First-principles data

| crystal | symmetry | theory | remark | net magnetic moment μ [μB per atom] | experiment |
|---|---|---|---|---|---|
| Tb2NiRh2 | Cmce | DFT-PBEsol | 4f moments left out | 0.00 | - |
| Li3OsO4 | Cmmm | DFT-r2SCAN | - | 0.00 | - |
| NdCoAsH | P4/nmm | DFT-r2SCAN | 4f moments left out; the magnetic order is undecided | 0.22 | - |
| DyCu2Si2 | I4/mmm | DFT-r2SCAN | 4f moments left out | 0.00 | - |
| Nb5GaSn2 | I4/mcm | r2SCAN+rVV10 | - | 0.00 | - |
| Ac4Ir2Cl | R-3m | r2SCAN+D4 | - | 0.00 | - |
| BaZn(SeO3)2 | P2_1/c | r2SCAN+rVV10 | - | 0.00 | - |
| Ca3Ga3TaSi2O14 | P321 | DFT-HSE06 | - | 0.00 | - |
| AgIr(SO4)2 | C2/m | DFT-HSE06 | - | 0.00 | - |
| Cd2Sn2As3P | C2 | DFT-r2SCAN | - | 0.00 | - |
| FeGe | Pnma | DFT-r2SCAN | - | 1.01 | FeGe (cubic B20, P213): saturation moment per atom = 0.5 μB |
| La3HfO | Pm-3m | r2SCAN+rVV10 | - | 0.00 | - |
| ScPdSi | Pnma | r2SCAN+rVV10 | - | 0.00 | - |
| CaMgF4 | C2/c | DFT-r2SCAN | - | 0.00 | - |
| Y16Zn7PdS32 | P-43m | r2SCANh | the magnetic order is undecided | 0.04 | - |
| RbSnO(AsO4) | Pna21 | DFT-HSE06 | - | 0.00 | - |
| Ti2Ni3Be | P6_3/mmc | DFT-r2SCAN | - | 0.27 | - |
| Co2RuPb3 | Pmma | DFT-r2SCAN | - | 0.73 | - |
| Ti3CAs | Cmcm | DFT-r2SCAN | - | 0.00 | - |
| Rb18La5TiSb12O36 | Cm | DFT-HSE06 | the magnetic order is undecided | 0.01 | - |
| FeCo2Sn3 | Cmmm | DFT-r2SCAN | - | 0.00 | - |
| Ca24Ti3GeO32 | Pm-3m | r2SCANh | - | 0.00 | - |
| HfGa8C7 | R-3m | DFT-r2SCAN | - | 0.00 | - |
| Ge2P2S6 | Pc | r2SCAN+rVV10 | - | 0.00 | - |
| Cu2Ga2SeS3 | C2 | DFT-HSE06 | - | 0.00 | - |
| Hg3TeS2 | Imm2 | r2SCAN+rVV10 | - | 0.00 | - |
| Nb14S5 | Pnma | DFT-r2SCAN | - | 0.00 | - |
| CaIn2O4 | Fd-3m | r2SCAN+rVV10 | - | 0.00 | - |
| Pd4PbSb3 | Imm2 | DFT-r2SCAN | - | 0.00 | - |
| Be15FeO16 | Cm | DFT-r2SCAN | the magnetic order is undecided | 0.12 | - |
| BaO2·8H2O | C2/c | DFT-r2SCAN | - | 0.00 | - |
| TmCuSe2 | P3m1 | r2SCAN+rVV10 | 4f moments left out | 0.00 | - |